DFT results

formula & space group & experiment & method & volume [Å³ per atom] \\
\hline
Cs3K2AgBi2 & R-3m & - & r2SCAN+rVV10 & 42.2 \\
C12H10O4S2 & P-1 & volume 10.84 Å³/atom (296 K, diffraction) & r2SCAN+rVV10 & 10.1 \\